{"formula": "MgCdZnTeSe₂", "sg": "C2, No. 5", "xc": "DFT-r2SCAN", "volume per atom [Å3/atom]": 27.9}
{"formula": "potassium rubidium palladium hydride (KRb₃Pd₂H₄)", "sg": "Amm2, No. 38", "case": "uniaxial strain ε = -0.8% along [010]", "xc": "DFT-r2SCAN", "volume per atom [Å3/atom]": 22.8}
{"formula": "InAl₂GaAs₂Sb₂", "sg": "Pm, No. 6", "xc": "MS0", "volume per atom [Å3/atom]": 27.4}
{"formula": "potassium gallium fluoride (K₂GaF₅)", "sg": "P4/mmm, No. 123", "xc": "r2SCANh", "volume per atom [Å3/atom]": 16.8}
{"formula": "CdZn₃Hg₂S₅Se", "sg": "Cm, No. 8", "case": "(001) in-plane biaxial strain of +3.6%", "xc": "DFT-PBEsol", "volume per atom [Å3/atom]": 23.4}
{"formula": "ZnRh₂O₄ (zinc rhodium oxide)", "sg": "Fd-3m, No. 227", "expt.": "volume = 11.12 Å³/atom (diffraction)", "xc": "PET-MAD-S 1.6 (machine-learned potential)", "volume per atom [Å3/atom]": 11.0}
{"formula": "RuPSe", "sg": "P21/c", "case": "at 6 GPa", "xc": "PET-MAD-S 1.6 (machine-learned potential)", "volume per atom [Å3/atom]": 15.9}
{"formula": "Lu₂AsTe", "sg": "R-3m, No. 166", "xc": "AM05", "volume per atom [Å3/atom]": 24.3}